Within LDA, Cu2InAlO4 [Imm2] is found to have a mean electron mass of 0.53 m_e.
Within LDA, CoPtFe2 [Cmmm] is found to have a density of states within about 0.2 eV of the Fermi level of 0.980 states/eV per atom, a mean Fermi velocity of 2.934 10⁵ m/s, a spin polarisation near the Fermi level of -43.10 % and a largest spin moment on one atom of 2.607 μB.
Within PBE+D3(BJ), In3GaSe3S [P3m1] (+1.5% biaxial strain in the (0001) plane, other dimensions held) (remark: doubtful: the gap is so narrow that the bands may be inverted) is found to have a hole mass (harmonic mean over directions) of 0.107 m_e.
MgCdS2 [P3m1] (-3% uniaxial strain along [11-20], other dimensions held) was studied in PBEsol, where its lowest optical phonon at the zone centre (negative if imaginary) equals 53.12 cm⁻¹, its mean electronic relative permittivity equals 5.028 and its long-wavelength refractive index (mean over directions) equals 2.242.
SeMoO6 [Amm2] was studied in rev-vdW-DF2, where its energy of formation equals -1.10 eV/atom.
Within PET-OMAD-S (machine-learned potential), Cd8SSe4Te3 [P3m1] (remark: without LO-TO splitting) is found to have a top optical phonon of 270 cm-1.
Within PET-OMAD-S (machine-learned potential), VTaN2 [P-6] is found to have a shear modulus (Hill average) of 162.0 GPa, a Young's modulus (Hill average) of 407.9 GPa, an elastic constant C11 of 469.6 GPa, an elastic constant C12 of 224.6 GPa, an elastic constant C13 of 128.1 GPa and an elastic constant C33 of 640.7 GPa.
Within PBEsol, NaNiO2 (sodium nickel dioxide) [P-1] (on the lattice of NaMnO2) is found to have a largest spin moment on one atom of 0.612 μB. Experiment gives unstrained NaNiO2 (monoclinic Jahn-Teller distorted layered structure, C2/m) an ordered moment of 1 μB (powder, for Ni, neutron diffraction).
SnPbCs2Cl6 [P4/m] was studied in PBEsol, where its density equals 3.969 g/cm³, its mean distance to the nearest neighbour equals 2.935 Å, its lattice constant a equals 7.725 Å, its lattice constant c equals 5.640 Å and its mean distance from the Cl site to its 2 nearest neighbours equals 2.807 Å.
Rb2PbCl6 (rubidium hexachloroplumbate(IV)) [Fm-3m] was studied in PBE, where its theoretical band gap equals 1.17 eV.
Within PBE+D3(BJ), SnGe3O8 [Immm] (+1.6% uniaxial strain along [010], other dimensions held) is found to have a mean electron mass of 0.19 m_e.
Sn2As2O7 [P2_1/c] (on the lattice of Sn2P2O7) was studied in HSE06@PBE, where its theoretical band gap equals 3.00 eV.
Within HSE06@PBE, Ca2PF [P-3m1] is found to have a theoretical band gap of 1.03 eV.
Within PBE, a 2D form of In4TeSeS2 (+2% uniaxial strain in its plane, at right angles to a shortest lattice vector) (remark: doubtful) is found to have an ionization energy of 5.90 eV.
TaAg [Cmmm] was studied in PBEsol+SOC, where its density of states within about 0.2 eV of the Fermi level equals 0.666 states/eV per atom and its mean Fermi velocity equals 5.444 10⁵ m/s.
GaIn3Sc2N6 [Cm] (+2.4% biaxial strain in the (001) plane, other dimensions held) was studied in LDA, where its hole mass (harmonic mean over directions) equals 0.670 m_e.
Eu2STe [P4/mmm] was studied in PBE, where its mean Fermi velocity equals 1.291 10⁵ m/s and its largest spin moment on one atom equals 6.603 μB.
AlIn3PAs3 [Pm] (at 1.5 GPa) was studied in PBE, where its mean electron mass equals 0.03 m_e.
Within PBE, PtSnS4 [P2/m] (remark: doubtful: it includes the strain energy of another functional's geometry) is found to have an energy of formation of -0.37 eV/atom.
TiZr2HfO8 [P2] (at 3 GPa) was studied in GLLB-SC, where its theoretical smallest direct gap equals 5.545 eV.
Mo3W4 [Fmmm] was studied in EAM (force field) (remark: without LO-TO splitting), where its top optical phonon equals 262 cm-1.
Cd2AsBr [P3m1] was studied in PBE, where its shear modulus (Hill average) equals 6.10 GPa, its Young's modulus (Hill average) equals 16.52 GPa, its elastic constant C11 equals 47.75 GPa, its elastic constant C12 equals 33.58 GPa, its elastic constant C13 equals 6.55 GPa and its elastic constant C33 equals 17.47 GPa.
Within PBE, WC-type molybdenum monophosphide is found to have a density of states within about 0.2 eV of the Fermi level of 0.382 states/eV per atom and a mean Fermi velocity of 6.317 10⁵ m/s.
BiSb7 [R3m] was studied in LDA, where its volume equals 30.6 Å³/atom.